Computed values

crystal, space group, system, experiment, theory, remark, result
Ta₄Al₂C₅, "P3̄m1, No. 164", -, -, DFT-PBEsol, -, density ρ 11.12 g/cm3; energy above the convex hull of competing phases 67 meV/atom; total DOS at the Fermi energy 0.22 per eV per atom
Cu₂SeS, "P4̄m2, No. 115", -, -, DFT-r2SCAN, -, net spin moment 0.00 Bohr magnetons per atom
Na2Cu3Se3, Cmcm, -, -, "r2SCAN+rVV10, for the best-conducting or the mean polarisation", -, ħω_p of the lowest plasmon (most conductive polarisation or polarisation average) 1.81 eV
BiTe₂, "C2/m, No. 12", nonmagnetic calculation, -, r2SCAN+rVV10, -, formation enthalpy -0.18 eV per atom
LuSc₅Au₆Sb₈, "I4̄, No. 82", "temperature: 600, bands: hse06, carriers: electrons, doping: 19", -, "AMSET without the carriers' screening of phonons (r2SCAN's bands fitted to HSE06's, with spin-orbit coupling)", -, electron mobility at 600 K (AMSET) 139 cm²/(V s); electron mobility μ_e at 600 K along the second-highest-mobility axis (AMSET) 140 cm²/(V s); Fröhlich scattering fraction for electrons in the impurity-free crystal at 600 K 89 %; Fröhlich scattering rate for electrons in the pristine material at 600 K 29.3 per ps; electron mobility at n = 10¹⁹ cm⁻³ and 600 K (AMSET) 122 cm²/(V s); AMSET n-type conductivity at 600 K for n = 10¹⁹ cm⁻³ 196 S/cm
BaMg3GeN4, Cm, (40-1) surface, -, DFT-r2SCAN, may be polar, γ_surf 1.28 J/m^2
La₃Au₃Sb₄, "I4̄3d, No. 220", -, -, DFT-r2SCAN, -, density ρ 9.34 g/cm3; energy above the convex hull of competing phases -69 meV/atom; E_coh 4.30 eV per atom
Cs₃KSe₄ (112) surface, "Immm, No. 71", -, -, r2SCAN+rVV10, -, IP 3.64 eV
BaCu₁₄O₈, "F222, No. 22", -, -, r2SCAN+U, -, atomic volume 14.2 Å^3/atom
CsNaY₂In(O₂)F₉, "Amm2, No. 38", -, -, BSE on r2SCAN, -, O K-edge XLD 18.14 Mb; energy of the first O K-edge peak below the conduction band minimum (BSE) 5.9 eV
RhBO₃, "R3̄c, No. 167", temperature: 300, -, DFT-HSE06, -, "lattice thermal conductivity along the most conductive direction at 300 K from the Boltzmann transport equation with HSE06 74.43 W m-1 K-1; directionally averaged lattice thermal conductivity κ_L of the isotopically pure crystal at 300 K from the HSE06 phonon BTE 71.56 W m-1 K-1; fractional four-phonon scattering rate Γ_4/Γ_tot of heat-carrying phonons at 300 K from the HSE06 Boltzmann transport equation (BTE) 2.6 %; Λ_50 at 300 K (phonon BTE, HSE06) 161.1 nm; lattice thermal conductivity along the a axis at 300 K from the Boltzmann transport equation with HSE06 74.43 W m-1 K-1; κ_lat along the b axis at 300 K from the phonon Boltzmann equation in HSE06 74.43 W m-1 K-1"
Sc₅Ge₃, "P6₃/mcm, No. 193", -, -, DFT-r2SCAN, -, formation enthalpy -0.92 eV per atom
La₂NiTiO₆, "P1̄, No. 2", -, -, DFT-r2SCAN, -, atomic volume 12.1 Å^3/atom
TlBi, "Pmma, No. 51", -, -, r2SCAN+rVV10, -, incompressibility 30 GPa
Sr₂Rh₃Ir₂B₄, "Cmmm, No. 65", -, -, DFT-r2SCAN, -, density ρ 9.51 g/cm3; energy above the convex hull of competing phases 31 meV/atom; E_coh 5.99 eV per atom; total DOS at the Fermi energy 0.27 per eV per atom
MgSnAsP, "Pna2₁, No. 33", -, -, DFT-HSE06, -, calculated bandgap 1.69 eV
Y2ScAlN, P4/mmm, (110) surface, -, DFT-r2SCAN, -, γ_surf 1.55 J/m^2
Ag₃CuZnBeSi₂Se₇S, "P1, No. 1", -, -, DFT-r2SCAN, -, atomic volume 22.0 Å^3/atom
KBaSnNb₃O₉, "P3m1, No. 156", -, -, DFT-r2SCAN, -, shear modulus of elasticity 88 GPa; Young's modulus 226 GPa
Ca₂In₂N, "R3̄m, No. 166", -, -, "r2SCAN+rVV10, from the optical spectrum", -, plasma frequency of the Drude term 4.53 eV
MgZnCl₄ (001) surface, "P2/m, No. 10", -, -, DFT-r2SCAN, -, γ_surf 0.02 J/m^2
FePdP, "P4/nmm, No. 129", -, -, DFT-r2SCAN, -, calculated bandgap 0.00 eV
delafossite CuRhO2, R-3m, temperature: 300, -, r2SCAN+U, -, "phonon thermal conductivity κ_ph in the direction where it is highest, from the Boltzmann equation with r2SCAN+U at 300 K 76.39 W m-1 K-1; r2SCAN+U BTE mean phonon thermal conductivity at 300 K neglecting phonon-isotope scattering 75.46 W m-1 K-1; Γ_4ph/Γ_total of heat-carrying phonons at 300 K (r2SCAN+U, BTE) 20.8 %; phonon mean free path at 50% cumulative lattice thermal conductivity at 300 K (BTE, r2SCAN+U) 82.4 nm; lattice thermal conductivity along the a axis at 300 K from the Boltzmann transport equation with r2SCAN+U 76.39 W m-1 K-1; lattice contribution to the thermal conductivity along b at 300 K (Peierls–Boltzmann equation, r2SCAN with a Hubbard U correction) 76.39 W m-1 K-1"
Pt₂Al₂GeO₅(OH), "P3m1, No. 156", -, -, r2SCAN+D4, -, atomic volume 10.1 Å^3/atom
Ta₁₃Nb₂ (001) surface, "P4₂/mnm, No. 136", -, -, DFT-r2SCAN, -, WF 3.92 eV
indium(III) antimonide, "Pbam, No. 55", -, InSb (F-43m): volume 33.85 Å³/atom (diffraction), r2SCAN+rVV10, -, atomic volume 35.3 Å^3/atom
Y₄ZrRu₂N (100) surface, "C2/c, No. 15", -, -, DFT-r2SCAN, -, γ_surf 1.36 J/m^2
zirconium dichloride, "P6₃/mmc, No. 194", -, -, DFT-HSE06, -, calculated bandgap 1.37 eV
La₃InPo₆, "Cmc2₁, No. 36", -, -, DFT-r2SCAN, -, net spin moment 0.00 Bohr magnetons per atom
CeAlBO₅, "C2/c, No. 15", -, -, DFT-r2SCAN, -, density ρ 5.44 g/cm3; E_coh 6.66 eV per atom
LiBaYCd₃Sb₄, "P2₁/m, No. 11", -, -, DFT-r2SCAN, -, atomic volume 29.8 Å^3/atom
ZnSiO3, P21, -, ZnSiO3 (amorphous): refractive index 1.65 (at 589 nm), "r2SCAN, of the electrons alone, at long wavelengths", -, birefringence 0.029; n 1.640